Calculated properties

InGaAl2Sb2As2 [Cm], +1.2% uniaxial strain along [010] / HSE06 / a-axis lattice constant: 14.04 angstrom / b lattice parameter: 4.298 angstrom / c lattice constant: 7.378 angstrom / density ρ: 4.791 g/cm^3 / mean nearest-neighbour (NN) spacing: 2.549 angstrom / min. Sb–1NN distance: 2.630 angstrom
Ba2InGa3 [Cm] / rev-vdW-DF2 / DOS near EF (about ±0.2 eV): 0.177 states/eV per atom
rhombohedral lanthanum zinc titanium oxide La2ZnTiO6 [R-3] / SevenNet-0 (machine-learned potential) / V/N: 12.6 Å3/atom; vs measured: La2ZnTiO6 (P21/c): volume 12.33 Å³/atom (diffraction)
In3AlP3As [R3m] / LDA (remark: doubtful: it includes the strain energy of another functional's geometry) / formation enthalpy: -0.29 eV per atom